Compound; Space group; System; Method; Curie temperature by linear response [K]; measured
Ba2CrRuO6; P63mc; transition: Curie; r2SCAN linear response, Monte Carlo; 623; -
MnAuSn; F-43m; transition: Curie; PBE linear response, Monte Carlo; 754; Curie temperature 570 K
lanthanum manganese oxide; P2_1/c; transition: Curie; r2SCAN+U linear response, Monte Carlo; 546; LaMnO3 (rhombohedral, R-3c): Curie temperature 258 K
Ni3OsO6; R3; transition: Curie; r2SCAN linear response, Monte Carlo; 517; -
Co3NiPtCu; C2; transition: Curie; PBE linear response, Monte Carlo; 1081; -
RbNiFeF6; F-43m; transition: Curie; r2SCAN linear response, Monte Carlo; 332; -
magnesium ferrite; Imma; transition: Curie; r2SCAN linear response, Monte Carlo; 748; MgFe2O4 (spinel, Fd-3m): Curie temperature 440 °C
CuCr3O6; R3; transition: Curie; r2SCAN linear response, Monte Carlo; 497; -
Sc2MnGa6; Fm-3m; transition: Curie; PBE linear response, Monte Carlo; 510; -
spinel manganous ferrite; Fd-3m; transition: Curie; PBE+U linear response, Monte Carlo; 452; Curie temperature 555 K (spinel, polycrystal, slowly cooled and annealed, inversion 0.05-0.08)
YFe2Co3; P6/mmm; transition: Curie; PBE linear response, Monte Carlo; 1377; -
Ni9H; I4/mmm; transition: Curie; PBE linear response, Monte Carlo; 423; -
FeCo3; Fm-3m; transition: Curie; r2SCAN linear response, Monte Carlo; 2216; -
CaMnTc2O6; R3; transition: Curie; r2SCAN linear response, Monte Carlo; 530; -
Cs2CoPdF6; I4/mmm; transition: Curie; PBE+U linear response, Monte Carlo; 334; -
La2CuRhO6; R-3; transition: Curie; PBE+U linear response, Monte Carlo; 291; -
Co5Pt; R32; transition: Curie; PBE linear response, Monte Carlo; 1471; -
LuHfFe4; F-43m; transition: Curie; PBE linear response, Monte Carlo; 833; -
Mn5Co8Ge3; Pm-3m; transition: Curie; r2SCAN linear response, Monte Carlo; 941; -
MnCoPtAl; F-43m; transition: Curie; r2SCAN linear response, Monte Carlo; 1114; -
Fe3Ni; R-3m; transition: Curie; r2SCAN linear response, Monte Carlo; 1773; -
CsFeO2; P63mc; transition: Curie; r2SCAN linear response, Monte Carlo; 1067; -
Mn2Ni4InSn; R-3m; transition: Curie; PBE linear response, Monte Carlo; 413; -
B2 FeCo; Pm-3m; transition: Curie; r2SCAN linear response, Monte Carlo; 2348; Curie temperature 986 °C (wairauite)